Calculated properties

HSE06 hybrid DFT gives tetragonal ordered Mg$_{0.5}$Cd$_{2.5}$Ir$_{2}$Ag [I4/mmm, #139] a density of states N(E) averaged over approximately E$_{F}$ ± 0.4 eV of 0.308 states/eV per atom and an energy of mixing ΔE$_{mix}$ (reference states: Mg$_{3}$Ir$_{2}$Ag and Cd$_{3}$Ir$_{2}$Ag, both in space group P4/mmm) of -10.46 meV/atom.
DFT (PBEsol) predicts that orthorhombic ordered Hg$_{0.8}$Cd$_{0.2}$Se$_{0.4}$Te$_{0.6}$ [Imm2, #44] (under biaxial strain of +1% in the (010) plane, other dimensions fixed) has a frequency of the lowest Γ-point optical mode (negative values denote imaginary frequencies) of 18.70 cm-1.
B1WC gives tetragonal ordered In$_{0.2}$Al$_{0.8}$P$_{0.6}$As$_{0.4}$ [I$\bar{4}$m2, #119] a theoretical E$_{g}$ of 2.01 eV.
DFT (PBEsol) gives rhombohedral InGeTe$_{2}$ [R$\bar{3}$m, #166] (under biaxial strain of -1.5% in the (0001) plane) (remark: without LO-TO splitting) a maximum zone-center phonon frequency (no LO-TO splitting) of 150 cm-1.
DFT (PBEsol) predicts that rhombohedral Ga$_{4}$Al$_{3}$PAs$_{6}$ [R3m, #160] (under uniaxial strain of +3% in the [0001] direction) has a strain-induced change in total energy of 8.053 meV/atom and a longitudinal stress in uniaxial tension (+) or compression (−) of 3.833 GPa.
PET-OMat-S (machine-learned potential) gives trigonal K$_{2}$RhO$_{2}$F [P$\bar{3}$m1, #164] an atomic volume of 14.4 Å³ per atom.
optB88-vdW predicts that Cu2SiSe3 [Imm2] (at 2 GPa) has a density of states N(E) averaged over approximately E$_{F}$ ± 0.2 eV of 0.112 states/eV per atom.
r2SCAN meta-GGA gives rhombohedral MgAl$_{2}$GeO$_{6}$ [R3, #146] an atomic volume of 9.0 Å³ per atom.
PET-OMat-S (machine-learned potential) gives hexagonal ordered Si$_{0.5}$Ge$_{0.5}$ [P$\bar{6}$m2, #187] (remark: without LO-TO splitting) a maximum zone-center phonon frequency (no LO-TO splitting) of 448 cm-1. Experimentally, Si0.5Ge0.5 (diamond-type random alloy, Fd-3m) has a highest zone-centre phonon of 490 cm⁻¹ (film, 300 K, Raman scattering).
r2SCAN meta-GGA predicts that monoclinic K$_{2}$LiAgThO$_{4}$ [Cm, #8] has a frequency of the lowest Γ-point optical mode (negative values denote imaginary frequencies) of 75.73 cm-1.
DFT (PBEsol) predicts that orthorhombic ordered Rb$_{0.5}$Li$_{0.5}$F [Cmcm, #63] has a CBM effective mass of 0.53 m₀.
DFT (PBEsol) predicts that orthorhombic Ti$_{3}$N [Cmmm, #65] has a frequency of the lowest Γ-point optical mode (negative values denote imaginary frequencies) of 183.2 cm-1, an electron-phonon coupling parameter of 0.314 and a mean free path l$_{e}$ of conduction electrons at 300 K of 5.610 nm.
vdW-DF3-opt1 predicts that Ta5Sn [Cmmm] has a density of states N(E) averaged over approximately E$_{F}$ ± 0.2 eV of 0.748 states/eV per atom.
AM05 gives monoclinic PbSiGe$_{2}$ [C2/m, #12] (under uniaxial strain of +3% in the [010] direction) a density of states N(E) averaged over approximately E$_{F}$ ± 0.2 eV of 0.076 states/eV per atom.
DFT (PBEsol) predicts that tetragonal LiBSe$_{2}$ [I$\bar{4}$2d, #122] (at 3 gigapascals) has an atomic volume of 16.6 Å³ per atom.
DFT (PBEsol) predicts that monoclinic Ba$_{2}$Fe$_{2}$Rh$_{2}$BiAs$_{3}$ [C2, #5] has a bulk modulus B$_{0}$ of 75 GPa.